Calculated properties

DFT-LDA predicts that a 2D slab of Sn2GeSSe5 in Cm (3 layers thick) has a calculated minimum vertical band gap of 0.303 eV.
HSE06@PBE predicts that a CsRbH2(11-20) slab in R-3m (4.4 Å thick) has a calculated minimum vertical band gap of 3.186 eV.
GGA-PBEsol predicts that a Sr2HfZrO6(001) slab in P21/c (5.9 Å thick) has a calculated minimum vertical band gap of 3.250 eV.
PBE0@PBE predicts that a 2D slab of Sb2S2BrI in Pmn21 (2 layers thick) (remark: doubtful: the step to a band edge, which was taken from another method's bands, may not hold here) has a calculated minimum vertical band gap of 3.061 eV.
GLLB-SC gives the (11-20) surface of InAlAsP in P3m1 (8.2 Å film) a calculated minimum vertical band gap of 3.077 eV.
GGA-PBEsol gives a CaZrS3(010) slab in Pnma (7.4 Å thick) a calculated minimum vertical band gap of 1.362 eV.
HSE06@PBE gives Mg2CdZnO4 in P4mm a calculated minimum vertical band gap of 3.192 eV.
r2SCAN+rVV10 gives a NaNCO(11-20) slab in R3m (3.5 Å thick) a calculated minimum vertical band gap of 5.667 eV.
r2SCAN+D3(BJ) predicts that a sheet of Sb2Te3 in Pnma (2 layers) has a calculated minimum vertical band gap of 0.754 eV.
Experiment gives bulk InGaS3 (P61) a band gap of 2.73 eV (imaging spectroscopic ellipsometry). HSE06@PBE gives an InGaS3(010) slab in Cm (5.8 Å thick) a calculated minimum vertical band gap of 3.019 eV.
LAK predicts that a (11-20) film of CdHgTe2 (about 9 Å thick ({110} on the underlying cubic axes), with S for the outermost Te) has a calculated minimum vertical band gap of 0.904 eV.
HSE06@PBE gives a GeSiO4(100) slab in P-421m (6.5 Å thick) a calculated minimum vertical band gap of 4.798 eV.